Calculated properties

MACE-MPA-0 (machine-learned potential) run on Se1 Te1 Zn2 (space group P-6m2, no. 187) (remark: without LO-TO splitting) finished: top optical phonon = 154 cm⁻¹
LDA run on NbNiSi (space group F-43m) (remark: without LO-TO splitting) finished: top optical phonon = 314 cm⁻¹
PBE run on In1 N2 Sc1 (space group R-3m, no. 166), at 6 GPa (remark: without LO-TO splitting) finished: top optical phonon = 588 cm⁻¹
PBE run on InGaS3 (space group P63/mmc) (remark: without LO-TO splitting) finished: top optical phonon = 348 cm⁻¹
PBE run on Rb2Te (space group Fm-3m), on the lattice of Rb2Se (remark: without LO-TO splitting) finished: top optical phonon = 107 cm⁻¹
PET-OMat-S (machine-learned potential) run on Hf1 S8 Sn3 (space group I-42m, no. 121) (remark: without LO-TO splitting) finished: top optical phonon = 368 cm⁻¹
SevenNet-0 (machine-learned potential) run on C3 Si3 Ta5 Zr1 (space group Cm, no. 8) (remark: without LO-TO splitting) finished: top optical phonon = 630 cm⁻¹
EAM (force field) run on PdPt3 (space group Pmmm) (remark: without LO-TO splitting) finished: top optical phonon = 183 cm⁻¹
PBE run on NiAs-type iron telluride (remark: without LO-TO splitting) finished: top optical phonon = 185 cm⁻¹
PET-OMat-S (machine-learned potential) run on WMo2 (space group P-3m1), +3% uniaxial strain along [0001], other dimensions held (remark: without LO-TO splitting) finished: top optical phonon = 222 cm⁻¹
SevenNet-0 (machine-learned potential) run on Li4Ag2ZnGe (space group R3m) (remark: without LO-TO splitting) finished: top optical phonon = 295 cm⁻¹
PET-OMat-S (machine-learned potential) run on B1 Ca1 Pt6 Zr1 (space group P4mm, no. 99) (remark: without LO-TO splitting) finished: top optical phonon = 598 cm⁻¹
rVV10 run on yttrium monobromide (space group P-3m1, no. 164) (remark: without LO-TO splitting) finished: top optical phonon = 220 cm⁻¹
PET-OMat-S (machine-learned potential) run on Co2 Fe1 Pt1 (space group Fm-3m, no. 225) (remark: without LO-TO splitting) finished: top optical phonon = 192 cm⁻¹
PET-MAD-S 1.6 (machine-learned potential) run on Ba2ZrTiO6 (space group P4mm) (remark: without LO-TO splitting) finished: top optical phonon = 741 cm⁻¹
PET-MAD-S 1.6 (machine-learned potential) run on rock-salt HfC (space group Fm-3m), -1% uniaxial strain along [001] (remark: without LO-TO splitting) finished: top optical phonon = 443 cm⁻¹
PBEsol run on Pt1 Ru1 (space group R-3m, no. 166), +1% biaxial strain in the (0001) plane (remark: without LO-TO splitting) finished: top optical phonon = 217 cm⁻¹
r2SCAN run on Ga1 In1 N2 (space group P3m1, no. 156) (remark: without LO-TO splitting) finished: top optical phonon = 661 cm⁻¹
PET-OMat-S (machine-learned potential) run on Cd2 Co3 N2 Ni3 (space group P-4m2, no. 115) (remark: without LO-TO splitting) finished: top optical phonon = 576 cm⁻¹
GFN1-xTB (tight binding) run on Ga1 In3 N4 (space group Pm, no. 6) (remark: without LO-TO splitting) finished: top optical phonon = 446 cm⁻¹
rev-vdW-DF2 run on aluminum nitride (space group P63/mmc, no. 194) (remark: without LO-TO splitting) finished: top optical phonon = 864 cm⁻¹ [experimental value: AlN (F-43m): highest zone-centre phonon 646 cm⁻¹ (film, infrared spectroscopic ellipsometry)]
SevenNet-l3i5 (machine-learned potential) run on AlB2-type scandium diboride, +2% uniaxial strain along [11-20] (remark: without LO-TO splitting) finished: top optical phonon = 590 cm⁻¹
PBE+D3(BJ) run on 1T-SnSe2 (space group P-3m1), -2.25% uniaxial strain along [0001], other dimensions held (remark: without LO-TO splitting) finished: top optical phonon = 240 cm⁻¹
PBEsol run on α-PbO2-type SnO2 (space group Pbcn) (remark: without LO-TO splitting) finished: top optical phonon = 713 cm⁻¹ [experimental value: SnO2 (rutile, P42/mnm): highest zone-centre phonon 779.2 cm⁻¹ (powder, Raman)]
PBE run on Mo1 S2 Se2 W1, two-dimensional (2D) nanosheet, +1.6% biaxial strain in its plane (remark: without LO-TO splitting) finished: top optical phonon = 413 cm⁻¹
PBEsol run on Ru1 Ta2 W1 (space group P4/mmm, no. 123), +1.5% uniaxial strain along [110] (remark: without LO-TO splitting) finished: top optical phonon = 209 cm⁻¹
SevenNet-0 (machine-learned potential) run on O8 Si2 Sn1 Ti1 (space group P3, no. 143) (remark: without LO-TO splitting) finished: top optical phonon = 1143 cm⁻¹
MACE-MPA-0 (machine-learned potential) run on Ge1 Hf1 N8 Si2 Zr2 (space group Cm, no. 8) (remark: without LO-TO splitting) finished: top optical phonon = 812 cm⁻¹
SevenNet-l3i5 (machine-learned potential) run on Co1 Fe2 O6 Sr3 (space group P4/mmm, no. 123) (remark: without LO-TO splitting) finished: top optical phonon = 414 cm⁻¹
PBEsol run on Ag1 Zr3 (space group Pm-3m, no. 221), -1% biaxial strain in the (001) plane (remark: without LO-TO splitting) finished: top optical phonon = 201 cm⁻¹
PET-OMat-S (machine-learned potential) run on Al4PAs2Sb (space group Pmm2) (remark: without LO-TO splitting) finished: top optical phonon = 405 cm⁻¹
GFN1-xTB (tight binding) run on Ge1 Pb1 Si6 (space group P3m1, no. 156) (remark: without LO-TO splitting) finished: top optical phonon = 446 cm⁻¹